First-principles data

Crystal & Space group & Case & lab value & Functional & Remark & Result \\
\hline
tetragonal ordered W$_{0.75}$Mo$_{0.25}$(100) & P4/nmm, no. 129 & slab thickness = 9.4 Å & - & r2SCAN+SOC & - & work function 4.08 eV \\
hexagonal As1 Hf1 P1 Zr1 & P6$_3$mc, no. 186 & substitutional antimony on the phosphorus site, substitution level 1/8 & - & DFT-HSE06 & - & density of states within about 0.4 eV of the Fermi level 0.232 states/eV per atom \\
TaRh & Pmma & (001) surface, 4.8 Å film & bulk TaRh (phase not stated): band gap 0 eV (a metal, no gap) & DFT-HSE06 & - & theoretical band gap 0.00 eV \\
triclinic Sb2 Ti8 Zn1 & P$\bar{1}$, no. 2 & neutral missing titanium atom (site 3 of 4), supercell size: 33 atoms, reference: pure elements & - & optB88-vdW & doubtful: it includes the strain energy of another functional's geometry & defect formation energy 1.29 eV \\
As1 La1 Pt1 & - & thin (110)-oriented layer, ~7 Å thick, indexed on the ordered crystal's axes, outermost La replaced by Gd & - & DFT-PBEsol & - & net moment 0.94 μB per atom \\
Sn2SiN4 & Imma & - & - & AM05 & - & mean electron mass 0.17 electron masses \\
monoclinic Ba2 In1 Lu1 O5 & Cm, no. 8 & - & - & DFT-HSE06 & - & energy of formation -2.64 eV per atom \\
cubic Hf1 Mg1 Ni1 Zn1(110) & F$\bar{4}$3m, no. 216 & slab thickness = 8.9 Å & - & vdW-DF-cx & - & work function 3.60 eV \\
monoclinic Ca1 O6 V2(001) & C2/c, no. 15 & slab thickness = 11.1 Å & - & DFT-PBEsol & - & ionization potential 6.83 eV \\
tetragonal Cs2 F5 Mn1 & P4/mmm, no. 123 & substitutional cadmium on the manganese site, substitution level 1/4 & - & DFT-r2SCAN & not the ground state & lattice constant a 6.518 Å; lattice constant c 4.169 Å; mean distance from the doped site to its 4 nearest neighbours 2.198 Å; change in volume per atom 2.179 % \\
trigonal Cu2 P2 U1(11$\bar{2}$0) & P$\bar{3}$m1, no. 164 & slab thickness = 7.7 Å & - & PBEsol+D3(BJ)-ATM & - & work function 3.80 eV \\
tetragonal Hg1 Se4 Si1 Tl2 & I$\bar{4}$2m, no. 121 & neutral hydrogen at an interstitial site, supercell size: 32 atoms, reference: pure elements & - & BEEF-vdW & doubtful: it includes the strain energy of another functional's geometry & defect formation energy 1.32 eV \\
Sn5STe4 & C2/m & neutral O interstitial, 30-atom cell & - & DFT-r2SCAN & - & largest shift of a host atom 0.608 Å \\
trigonal Al4 As5 In2 Sb1 & P3m1, no. 156 & substitutional germanium on the aluminum site (site 2 of 4), substitution level 1/16 & - & DFT-HSE06 & doubtful & net spin moment of the cell 0.500 μB; largest spin moment on one atom 0.082 μB \\
tetragonal Al1 Cr1 Cu1 & P4/nmm, no. 129 & neutral missing copper atom, 24-atom host supercell & - & DFT-HSE06 & - & density of states within about 0.4 eV of the Fermi level 0.243 states/eV per atom \\
TaCo2Al & Fm-3m & - & ordered moment 0.75 μB (for Co) & optB88-vdW & - & density of states within about 0.4 eV of the Fermi level 0.603 states/eV per atom; spin polarisation near the Fermi level -8.67 %; largest spin moment on one atom 0.905 μB \\
monoclinic C4 Ta3 Zr5 & Cm, no. 8 & - & - & DFT (LDA) & doubtful: it includes the strain energy of another functional's geometry & energy of mixing from Ta2C and Zr2C in the P-3m1 structure 28.73 meV/atom \\
rhombohedral Ca3 Mn1 O6 Zn1 & R$\bar{3}$c, no. 167 & - & ordered moment 2.43 μB (for Mn, neutron powder diffraction) & HISS & not the ground state & theoretical widest gap near the Fermi level 4.829 eV; theoretical gap between filled and empty levels 4.829 eV; largest spin moment on one atom 2.783 μB \\
Ta3Ir & Pm-3n & Hf substituting for Ta, 1 in 24 & - & DFT-r2SCAN & - & density of states within about 0.4 eV of the Fermi level 0.469 states/eV per atom \\
La2Cu2O5 & Pbam & Hf substituting for La, 1 in 8 & - & DFT-PBEsol & - & density of states within about 0.4 eV of the Fermi level 0.268 states/eV per atom \\
tetragonal Mg1 Sc1 Y2 & P4mm, no. 99 & neutral magnesium interstitial, 32-atom host supercell & - & DFT-r2SCAN & - & density of states within about 0.4 eV of the Fermi level 1.232 states/eV per atom \\
orthorhombic Co1 Ir1 O8 Rh2 & Cmmm, no. 65 & neutral missing rhodium atom, 24-atom host supercell & - & PBEsol+DMFT & - & largest lasting moment of a d shell in the paramagnet 0.797 μB; largest instantaneous moment of a d shell 1.661 μB \\
trigonal Al2 Ba1 Ge2 La1 & P$\bar{3}$m1, no. 164 & neutral missing lanthanum atom, supercell size: 54 atoms, reference: pure elements & - & PET-MAD-S 1.6 (machine-learned potential) & - & defect formation energy 3.50 eV \\
La2 Pd2 Rh1 Sn3 Y1 & - & thin (010)-oriented layer, ~13 Å thick ({10-10} of the parent hexagonal lattice), outermost La replaced by Lu & - & SOGGA & - & density of states within about 0.2 eV of the Fermi level 0.615 states/eV per atom \\
NbPtSi & Pnma & (001) surface, 7.4 Å film & - & DFT-r2SCAN & - & surface energy 2.31 J/m² \\
chalcopyrite CuInS2 & I-42d & Ca substituting for Cu, 1 in 8 & undoped CuInS2 (chalcopyrite, I-42d): band gap 1.55 eV (single crystal, optical absorption) & DFT-HSE06 & - & theoretical widest gap near the Fermi level 1.056 eV; theoretical gap between filled and empty levels 0.000 eV \\
trigonal Se & P3$_1$21, no. 152 & substitutional beryllium impurity, 5.56% Be-doped & undoped Se (P3121): band gap 1.8 eV (0 K) & TASK & - & theoretical widest gap near the Fermi level 0.708 eV; theoretical gap between filled and empty levels 0.708 eV \\
Cs5HBr4 & I4/mmm & - & - & PET-OMat-S (machine-learned potential) & - & elastic constant C44 3.40 GPa; Poisson's ratio (Hill average) 0.281; longitudinal speed of sound in a polycrystal 2.231 km/s; transverse speed of sound in a polycrystal 1.231 km/s; elastic Debye temperature 112.2 K \\
tetragonal Fe1 Mn1 Ti2 & P4/mmm, no. 123 & - & - & DFT-r2SCAN & doubtful & bulk modulus 39 GPa \\
rhombohedral Al1 C1 V2(11$\bar{2}$0) & R3m, no. 160 & slab thickness = 8.6 Å & - & DFT-r2SCAN & - & work function 3.80 eV \\
orthorhombic Mo3 Nb2 Ti1(110) & Amm2, no. 38 & slab thickness = 7.8 Å & - & vdW-DF3-opt2 & - & work function 4.10 eV \\
tetragonal Co2 Fe1 Ga2 Ir2 Mn1 & P$\bar{4}$m2, no. 115 & - & - & DFT (LDA) & - & density of states within about 0.4 eV of the Fermi level 0.627 states/eV per atom; spin polarisation near the Fermi level 3.24 %; largest spin moment on one atom 2.976 μB \\